{"formula": "Ti", "sg": "P6/mmm", "xc": "HSE06", "average v_F [10⁵ m/s]": 2.275}
{"formula": "tetragonal RhTi", "xc": "PBEsol", "average v_F [10⁵ m/s]": 3.503}
{"formula": "AlRhPtRu", "sg": "F4̄3m", "case": "lattice fixed to that of RuPtNiAl", "xc": "PBEsol", "average v_F [10⁵ m/s]": 2.265}
{"formula": "zirconium monogermanide", "sg": "P6₃/mmc", "case": "wurtzite-type initial configuration", "xc": "r²SCAN", "remark": "doubtful", "average v_F [10⁵ m/s]": 4.376}
{"formula": "AuV", "sg": "Pm3̄m", "xc": "WC", "average v_F [10⁵ m/s]": 4.090, "spin polarization near E_F [%]": 22.00, "max. atomic spin moment m_s [μB]": 1.871}
{"formula": "SnHgSeTe", "sg": "Amm2", "xc": "SOGGA11", "remark": "doubtful", "average v_F [10⁵ m/s]": 9.009}
{"formula": "Cu₃Pt", "sg": "Pm3̄m", "case": "biaxially strained by +2% in the (110) plane", "xc": "WC", "remark": "doubtful", "average v_F [10⁵ m/s]": 5.130}
{"formula": "Cu3Au-type Pt₃V", "case": "pressure: 1.5 GPa", "xc": "v2-sregTM", "remark": "doubtful", "average v_F [10⁵ m/s]": 2.745}
{"formula": "NiAu3", "sg": "I4/mmm", "xc": "revTPSS", "average v_F [10⁵ m/s]": 5.176}
{"formula": "GaNi₃", "sg": "I4/mmm", "case": "under uniaxial strain of +1.5% in the [110] direction, other dimensions fixed", "xc": "r²SCAN+rVV10+SOC", "average v_F [10⁵ m/s]": 1.753}
{"formula": "L10 AuCu", "sg": "P4/mmm", "case": "+1.6% uniaxial strain along [110], other dimensions held", "xc": "HSEsol", "remark": "doubtful", "average v_F [10⁵ m/s]": 10.99}
{"formula": "CaAu2", "sg": "P6/mmm", "xc": "HSE06", "remark": "doubtful", "average v_F [10⁵ m/s]": 10.61}
{"formula": "SnInAu₂", "sg": "P4/mmm", "xc": "TM", "remark": "doubtful", "average v_F [10⁵ m/s]": 9.262}
{"formula": "CoSr₂Ge", "sg": "R3m", "case": "uniaxially strained by -2% along [0001]", "xc": "PBEsol", "remark": "doubtful", "average v_F [10⁵ m/s]": 2.560}
{"formula": "CdPd₃", "sg": "Pm3̄m", "xc": "r²SCAN", "remark": "doubtful", "average v_F [10⁵ m/s]": 3.415}
{"formula": "InBi", "sg": "P4/nmm", "case": "-3.6% biaxial strain in the (100) plane", "xc": "LDA", "remark": "doubtful", "average v_F [10⁵ m/s]": 6.102}
{"formula": "MoZr₂Cd", "sg": "P4/mmm", "xc": "TM", "remark": "doubtful", "average v_F [10⁵ m/s]": 3.534}
{"formula": "HgPtSr₂", "sg": "R3m", "xc": "optB86b-vdW", "remark": "doubtful", "average v_F [10⁵ m/s]": 4.954}
{"formula": "NiFe₃", "sg": "Immm", "case": "pressure: 8 GPa", "xc": "PBEsol", "average v_F [10⁵ m/s]": 2.455, "max. atomic spin moment m_s [μB]": 2.459}
{"formula": "ZnNiRhMn", "sg": "Pmmm", "xc": "LDA", "remark": "doubtful", "average v_F [10⁵ m/s]": 3.290}
{"formula": "Ni₂BaSi", "sg": "R3m", "xc": "HISS", "remark": "doubtful", "average v_F [10⁵ m/s]": 4.789}
{"formula": "GaCuPd₂", "sg": "P4/mmm", "case": "biaxially strained by -1.6% in the (001) plane", "xc": "r²SCAN", "remark": "doubtful", "average v_F [10⁵ m/s]": 6.050}
{"formula": "In₂CaSb", "sg": "P4/mmm", "xc": "rev-vdW-DF2", "remark": "doubtful", "average v_F [10⁵ m/s]": 7.376}
{"formula": "CsCl-type cobalt monosilicide", "sg": "Pm3̄m", "xc": "rSCAN", "average v_F [10⁵ m/s]": 2.597, "spin polarization near E_F [%]": -65.01, "max. atomic spin moment m_s [μB]": 0.935}
{"formula": "AlAuV₂", "sg": "I4/mmm", "xc": "LDA", "remark": "doubtful", "average v_F [10⁵ m/s]": 3.301}
{"formula": "RhIrMoTa", "sg": "Pmmm", "xc": "r²SCAN", "remark": "doubtful", "average v_F [10⁵ m/s]": 5.727}
{"formula": "PdTe", "sg": "F-43m", "xc": "rSCAN", "remark": "doubtful", "average v_F [10⁵ m/s]": 7.546}
{"formula": "L12 PtFe₃", "xc": "PBEsol", "average v_F [10⁵ m/s]": 3.200, "spin polarization near E_F [%]": -46.13, "max. atomic spin moment m_s [μB]": 2.688, "experiment": "ordered moment = 2.7 μB (for Fe)"}
{"formula": "BiSnCu", "sg": "I4mm", "xc": "N12-SX", "remark": "doubtful", "average v_F [10⁵ m/s]": 10.71}
{"formula": "HfAuCuIn", "sg": "F-43m", "case": "on the lattice of HfPdCuIn", "xc": "MS2", "remark": "doubtful", "average v_F [10⁵ m/s]": 7.187}
{"formula": "Ga₃Y", "sg": "Pm3̄m", "case": "biaxially strained by -3% in the (001) plane", "xc": "LAK", "remark": "doubtful", "average v_F [10⁵ m/s]": 7.234}
{"formula": "YPo", "sg": "P63/mmc", "xc": "N12", "remark": "doubtful", "average v_F [10⁵ m/s]": 3.933}